Computed values

With AM05, we obtain for trigonal GeTiO4 (P312) (-0.5% biaxial strain in the (0001) plane) (remark: doubtful) a harmonic average of the effective mass of holes over crystal directions of 2.401 m0.
With SevenNet-l3i5 (machine-learned potential), we obtain for zinc-blende SiGe (F-43m) a mean atomic volume of 21.9 Å³/atom.
With DFT-PBE, we obtain for tetragonal CuMnSb (I-4m2) (+1% biaxial strain in the (001) plane) a mean atomic volume of 19.0 Å³/atom.
With PBE+D3(BJ), we obtain for hexagonal W2SSe3 (P-6m2) (-3% uniaxial strain along [11-20], other dimensions held) an elastic strain energy of 12.40 meV per atom and a longitudinal stress in uniaxial tension (+) or compression (−) of -7.181 GPa.
With PBE+D3(BJ), we obtain for trigonal Sn2SSe2Te (P3m1) (at 6 GPa) a D(E) averaged from about 0.2 eV below to about 0.2 eV above EF of 0.513 states/eV per atom.
With DFT-PBE, we obtain for trigonal LaLuO3 (P3m1) (+1.5% biaxial strain in the (0001) plane, other dimensions held) an elastic strain energy of 6.362 meV per atom and a direction-averaged in-plane stress σip (positive for tension) of 4.789 GPa.
Calculations on Sr2TiSnO6 (I4/m) (at 6 GPa) with DFT-PBE yield a relative volume change of -3.576 %.
With DFT-PBE, we obtain for trigonal HfTaCN (P3m1) a theoretical energy gap of 0.00 eV.
With DFT (LDA), we obtain for NaLiFe2F6 (Amm2) (+1% uniaxial strain along [001]) a total magnetic moment per atom of 0.80 Bohr magnetons per atom.
Calculations on a two-dimensional crystal of Bi5SbTe9 (+1% biaxial strain in its plane) with PBEsol+D3(BJ) yield a me* of 0.09 m0.
Calculations on Co2Ag2In3Al3 (Pm) (-4.5% biaxial strain in the (001) plane) with vdW-DF-C09 yield a D(E) averaged from about 0.2 eV below to about 0.2 eV above EF of 0.422 states/eV per atom and a direction-averaged in-plane stress σip (positive for tension) of -4.841 GPa.
With DFT-r2SCAN, we obtain for orthorhombic ZrTaTi2Si4 (Pmmm) a D(E) averaged from about 0.2 eV below to about 0.2 eV above EF of 0.486 states/eV per atom.
With optB88-vdW, we obtain for tetragonal Ti3Ta3C4N2 (P4mm) (+2.4% shear strain between [110] and [001]) a theoretical energy gap of 0.00 eV.
With PET-OMat-S (machine-learned potential), we obtain for monoclinic Ta8Nb2C5 (C2/m) (+1.5% uniaxial strain along [100]) an elastic strain energy of 3.032 meV per atom and a longitudinal stress in uniaxial tension (+) or compression (−) of 4.329 GPa.
With GFN1-xTB (tight binding), we obtain for WMo3S8 (Imm2) (-2% biaxial strain in the (010) plane) (remark: doubtful) a me* of 1.08 m0.
Calculations on trigonal Zn2NCl (P3m1) (+2% biaxial strain in the (0001) plane, other dimensions held) with PBE+D3(BJ) yield a lowest optical phonon frequency at Γ (imaginary shown as negative) of 70.98 1/cm.
With DFT (LDA), we obtain for trigonal MgZn5O6 (P3m1) (+1% uniaxial strain along [1-100]) a theoretical lowest direct band-gap energy E_dir of 0.899 eV.
Calculations on cubic CsI (Pm-3m) (on the lattice of TlI) with GW (G0W0@PBE) yield a theoretical energy gap of 5.59 eV. Experiment gives unstrained CsI (phase not stated) a band gap of 6.2 eV (Tl-activated, approximate).
Calculations on cubic Al3GaN4 (Pm-3m) with DFT-PBEsol yield a mean atomic volume of 8.6 Å³/atom.
Calculations on Ge3Si (P-3m1) (-0.8% uniaxial strain along [0001]) with RPBE (remark: doubtful: the gap is so narrow that the bands may be crossed or inverted) yield a theoretical energy gap of 0.11 eV.
Calculations on orthorhombic ScNbO4 (Cmmm) (+3.6% shear strain between [100] and [001]) with DFT-PBE yield a harmonic average of the effective mass of holes over crystal directions of 2.038 m0.
Calculations on monoclinic PdNi3GeSi3 (Pm) with MACE-MPA-0 (machine-learned potential) (remark: without LO-TO splitting) yield a top zone-centre optical mode of 372 1/cm.
With DFT-PBE, we obtain for rhombohedral MgInAlO4 (R3m) a lattice parameter a of 3.316 Å, a lattice parameter c of 25.40 Å, a mass per unit volume of 4.739 g/cm³ and an average distance from each atom to its closest neighbor of 1.960 Å.
With PBE0, we obtain for monoclinic Pb4IBr7 (Cm) a theoretical lowest direct band-gap energy E_dir of 4.084 eV.
With DFT-r2SCAN, we obtain for hexagonal InAl3C3 (P-6m2) (remark: doubtful: it includes the strain energy of another functional's geometry) an enthalpy of formation of 0.19 eV/atom.
Calculations on orthorhombic CaCO3 (Ama2) (at 10 GPa) with DFT-PBE yield a lowest optical phonon frequency at Γ (imaginary shown as negative) of 99.04 1/cm, an orientationally averaged electronic relative permittivity εr,∞ of 2.956 and a long-wavelength refractive index n∞ averaged over polarisation directions of 1.719. In the lab, CaCO3 (R-3c) at ambient pressure shows an electronic permittivity of 2.63 (in the basal plane, infrared reflectance). In the lab, CaCO3 (calcite) at ambient pressure shows a refractive index of 1.658 (at 589 nm, one index of a birefringent crystal).
With DFT-PBE, we obtain for tetragonal Sr2TiVO6 (P4/mmm) a D(E) averaged from about 0.2 eV below to about 0.2 eV above EF of 0.247 states/eV per atom, a degree of spin polarisation around EF of 72.90 % and a largest local magnetic moment (spin contribution) of 0.818 μ_B.
With HSE06@PBE, we obtain for monoclinic HfZrF8 (P2) a theoretical energy gap of 8.47 eV.
Calculations on trigonal Cu2ZnSiO4 (P-3m1) with rigid-ion Morse (force field) (remark: without LO-TO splitting) yield a top zone-centre optical mode of 1098 1/cm.
With SevenNet-l3i5+D3(BJ) (machine-learned potential), we obtain for orthorhombic Ge2ZrO6 (Immm) a mean atomic volume of 10.2 Å³/atom.
With HSE06@PBE, we obtain for trigonal MgCdZnSe3 (P3m1) a theoretical energy gap of 2.01 eV.
With DFT-PBEsol, we obtain for hcp Mo a mean atomic volume of 15.6 Å³/atom. In experiments on Mo (Im-3m), the volume is 15.58 Å³/atom (diffraction).